InGaAlP$_3$ in Cm, +1.6% isotropic strain within the (100) plane
functional: r²SCAN
volume: 22.5 Å^3/atom

Pt$_3$Au in Cmmm
functional: LDA
DOS within ~0.2 eV of E$_F$: 1.163 states/eV per atom

SC16 GaAs in Pa-3, P = 2 GPa
functional: revPBE
volume: 22.1 Å^3/atom
lab value: GaAs (F-43m) at ambient pressure: volume = 22.59 Å³/atom (diffraction)

AlN in Fm-3m, +2% uniaxial strain along [111]
functional: SevenNet-l3i5 (machine-learned potential)
remark: without LO-TO splitting
ω$_{max}$(Γ): 364 1/cm
lab value: AlN (F-43m): highest zone-centre phonon = 646 cm⁻¹ (film, infrared spectroscopic ellipsometry)

vacancy-ordered double perovskite Cs$_2$WCl$_6$
functional: PET-OMat-S (machine-learned potential)
arithmetic mean of the Voigt and Reuss shear moduli: 5.04 GPa
E$_{VRH}$: 12.85 GPa
elastic tensor component C$_{11}$: 13.90 GPa
elastic tensor component C$_{12}$: 7.28 GPa
elastic tensor component C$_{44}$: 6.68 GPa
ν$_H$: 0.274

NiAs in P6$_3$/mmc, keeping the MnAs lattice
functional: PBE
DOS within ~0.2 eV of E$_F$: 0.603 states/eV per atom
average band velocity magnitude at E$_F$: 5.439 10⁵ m/s
highest spin magnetic moment among all atomic sites: 0.000 μB

CoZn$_2$Ta$_2$O$_8$ in C2/c
functional: PBE+U
volume: 11.6 Å^3/atom

Rb$_4$ZrSe$_4$ in P-43m, -1% isotropic strain within the (110) plane
functional: HSE06@PBE
theoretical VBM–CBM gap: 3.65 eV

MnFe2CoNi8 in C2/m, -1% uniaxial strain along [100]
functional: PBEsol
magnetic moment per atom: 1.27 Bohr magnetons per atom

ThMoB$_4$ in Cmmm
functional: r²SCAN
bulk modulus B: 225 GPa

NbP in Fm-3m
functional: LDA
volume: 15.6 Å^3/atom

SiO$_2$ in I4$_1$/amd, +3% isotropic strain within the (100) plane
functional: revPBE
volume: 9.3 Å^3/atom
lab value: unstrained SiO2 (P3221): volume = 12.56 Å³/atom (diffraction)

hcp Co in P63/mmc
functional: LDA
volume: 10.0 Å^3/atom
lab value: volume = 11.07 Å³/atom (diffraction)

In$_2$NSb in Pmn2$_1$
functional: r²SCAN
volume: 22.5 Å^3/atom

Ag$_2$TaNbS$_6$ in P4/m, P = 6 GPa
functional: PBE
DOS within ~0.2 eV of E$_F$: 0.216 states/eV per atom

Sc$_3$CoB$_4$ in Immm
functional: PBE
highest spin magnetic moment among all atomic sites: 0.000 μB

In$_2$Ga$_2$AlAs$_5$ in Imm2, +3.6% biaxial (001) strain at constant perpendicular cell length
functional: PBEsol
mean nearest-neighbor separation: 2.562 Å
shortest As nearest-neighbour distance: 2.531 Å
longest As–neighbour distance in the first coordination sphere: 2.668 Å

MnFe2Co2Ni7 in Amm2
functional: PBEsol
volume: 10.6 Å^3/atom

AuYH$_4$ in Cmmm, P = 4.5 GPa
functional: PBE+D3(BJ)
volume: 9.9 Å^3/atom

PtSe$_2$ in P-3m1, keeping the PtS$_2$ lattice
functional: PBE+D3(BJ)
theoretical VBM–CBM gap: 0.00 eV
lab value: PtSe2 (1T, P-3m1): band gap = 0.62 eV (film, bilayer, scanning tunneling spectroscopy)

Ir2Co3Ni in C2/m, +1.2% uniaxial strain along [001]
functional: PBEsol
longest Ir–neighbour distance in the first coordination sphere: 2.649 Å
mean lateral strain ε$_{lat}$: -0.319 %

MoSSe in P6$_3$mc
functional: LDA
m$_h$* (harmonic average over directions): 0.804 m_e

GeSi$_3$O$_8$ in P3
functional: PBEsol
volume: 16.3 Å^3/atom

Ba$_3$B$_2$N$_4$ in P2$_1$2$_1$2$_1$
functional: PBE
remark: doubtful: the result may have an error that comes from the set-up or the analysis
m$_e$*: 0.69 m_e

HfZr$_2$NbO$_8$ in R-3m, P = 2.5 GPa
functional: r2SCAN+rVV10
volume: 10.6 Å^3/atom

Mg$_2$Zn$_2$S$_3$Se in P1, P1 ordering, 67% unlike pairs
functional: PET-OMat-S (machine-learned potential)
volume: 22.5 Å^3/atom

ZrNBr, ultrathin sheet, under an in-plane biaxial strain of +2%
functional: PBEsol
mean nearest-neighbor separation: 2.370 Å
out-of-plane distance between the outermost atoms: 6.398 Å
shortest Zr nearest-neighbour distance: 2.116 Å
longest Zr–neighbour distance in the first coordination sphere: 2.168 Å

rhombohedral KNbO$_3$ in R3m
functional: HSE06@PBE
theoretical VBM–CBM gap: 4.02 eV

MgCdZn8O10 in P3m1
functional: MACE-MPA-0 (machine-learned potential)
softest optical mode frequency at q = 0 (negative if unstable): 27.68 1/cm

Ga$_4$Se$_3$S in P3m1
functional: rev-vdW-DF2
theoretical VBM–CBM gap: 0.73 eV

LuScO$_3$ in P3m1
functional: MACE-MPA-0 (machine-learned potential)
E$_{form}$: -3.67 eV per atom

CrTaSe$_4$, ultrathin sheet, uniaxial strain ε$_{xx}$ = +0.8%, x ∥ shortest lattice vector
functional: optB88-vdW
work function Φ: 5.39 eV